DFT results

Experiment gives FeO (Fm-3m) an ordered moment of 4.03 μB (for Fe, for the composition Fe₀.₉₉O, at 8 K, by neutron diffraction, on a powder). Within vdW-DF3-opt2, FeO in Fm-3m is found to have a site-resolved spin magnetic moment of Fe of 3.31 μB.
Experimentally, FeCl2 (R-3m) has an ordered moment of 4.4 μB (hexagonal, for Fe, neutron diffraction). lawrencite (FeCl2) in R-3m was studied in DFT-PBE, where its site-resolved spin magnetic moment of Fe equals 3.49 μB.